* KScZr2O6 (space group Pmm2): SevenNet-0 (machine-learned potential) (remark: without LO-TO splitting) highest phonon wavenumber at q = 0 (without LO–TO splitting) 712 cm^-1
* MoSiC2 (space group P63mc): DFT-LDA (remark: without LO-TO splitting) highest phonon wavenumber at q = 0 (without LO–TO splitting) 789 cm^-1
* TiAl2 (space group Cmmm), -3.6% biaxial strain in the (001) plane, other dimensions held: PET-OMAD-S (machine-learned potential) (remark: without LO-TO splitting) highest phonon wavenumber at q = 0 (without LO–TO splitting) 390 cm^-1
* strontium selenide (space group Fm-3m), cell parameters taken from CaSe: MS2 (remark: without LO-TO splitting) highest phonon wavenumber at q = 0 (without LO–TO splitting) 183 cm^-1; vs experiment: unstrained SrSe (Fm-3m): zone-centre TO phonon = 141 cm⁻¹
* alumotantite (aluminum tantalate), +1.6% biaxial strain parallel to (010), zero out-of-plane strain: GGA-PBEsol (remark: without LO-TO splitting) highest phonon wavenumber at q = 0 (without LO–TO splitting) 816 cm^-1
* Sr3HfRuO7 (space group I4mm): MACE-MPA-0 (machine-learned potential) (remark: without LO-TO splitting) highest phonon wavenumber at q = 0 (without LO–TO splitting) 649 cm^-1
* V2PtNiSi2 (space group R3m): PET-OMat-S (machine-learned potential) (remark: without LO-TO splitting) highest phonon wavenumber at q = 0 (without LO–TO splitting) 333 cm^-1
* ordered ZnS0.5Se0.5 (space group R3m), under uniaxial strain of +1.2% in the [0001] direction: GGA-PBEsol (remark: without LO-TO splitting) highest phonon wavenumber at q = 0 (without LO–TO splitting) 295 cm^-1
* AgCoAl (space group I4mm), +1.5% (001) biaxial strain: MACE-MPA-0 (machine-learned potential) (remark: without LO-TO splitting) highest phonon wavenumber at q = 0 (without LO–TO splitting) 267 cm^-1
* SiGe (space group Pmma), +3% biaxial strain in the (010) plane, other dimensions held: Tersoff (force field) (remark: without LO-TO splitting) highest phonon wavenumber at q = 0 (without LO–TO splitting) 458 cm^-1; vs experiment: Si0.5Ge0.5 (diamond-type random alloy, Fd-3m): highest zone-centre phonon = 490 cm⁻¹ (film, 300 K, Raman scattering)
* PdPtSbI (space group P3m1): SevenNet-0 (machine-learned potential) (remark: without LO-TO splitting) highest phonon wavenumber at q = 0 (without LO–TO splitting) 146 cm^-1
* IrIn (space group Pm-3m), +3% biaxial strain in the (001) plane, other dimensions held: GGA-PBE (remark: without LO-TO splitting) highest phonon wavenumber at q = 0 (without LO–TO splitting) 128 cm^-1
* Fe3CoNi8 (space group Pmmm): MACE-MPA-0 (machine-learned potential) (remark: without LO-TO splitting) highest phonon wavenumber at q = 0 (without LO–TO splitting) 265 cm^-1
* ordered Si0.5Sn0.5 (space group F-43m), under uniaxial strain of +1% in the [111] direction: GGA-PBE (remark: without LO-TO splitting) highest phonon wavenumber at q = 0 (without LO–TO splitting) 333 cm^-1
* CdHgZnS3 (space group P3m1): Stillinger-Weber (force field) (remark: without LO-TO splitting) highest phonon wavenumber at q = 0 (without LO–TO splitting) 444 cm^-1
* 4H-Cu (space group P63/mmc), +1.5% uniaxial strain along [11-20], other dimensions held: EAM (force field) (remark: without LO-TO splitting) highest phonon wavenumber at q = 0 (without LO–TO splitting) 259 cm^-1
* ordered Hf0.25Zr0.75O2 (space group C222): GGA-PBE (remark: without LO-TO splitting) highest phonon wavenumber at q = 0 (without LO–TO splitting) 766 cm^-1
* TiTaSi2 (space group P-6m2), under uniaxial strain of +2.4% in the [001] direction: MACE-MPA-0 (machine-learned potential) (remark: without LO-TO splitting) highest phonon wavenumber at q = 0 (without LO–TO splitting) 238 cm^-1
* Se2MoO9 (space group Cmmm): PET-OMAD-S (machine-learned potential) (remark: without LO-TO splitting) highest phonon wavenumber at q = 0 (without LO–TO splitting) 837 cm^-1
* α-calcium fluoride: GGA-PBE (remark: without LO-TO splitting) highest phonon wavenumber at q = 0 (without LO–TO splitting) 307 cm^-1; vs experiment: highest zone-centre phonon = 320 cm⁻¹ (fluorite, Raman spectroscopy)
* cubic perovskite cesium germanium triiodide: rev-vdW-DF2 (remark: without LO-TO splitting) highest phonon wavenumber at q = 0 (without LO–TO splitting) 68 cm^-1
* ordered Sn0.5Ge0.5O (space group P4/nmm): rev-vdW-DF2 (remark: without LO-TO splitting) highest phonon wavenumber at q = 0 (without LO–TO splitting) 523 cm^-1
* CdTaO3 (space group Pm-3m): vdW-DF (remark: without LO-TO splitting) highest phonon wavenumber at q = 0 (without LO–TO splitting) 509 cm^-1
* Cd3F2Br2Cl2 (space group Fmmm), under uniaxial strain of -1% in the [010] direction: GGA-PBEsol (remark: without LO-TO splitting) highest phonon wavenumber at q = 0 (without LO–TO splitting) 479 cm^-1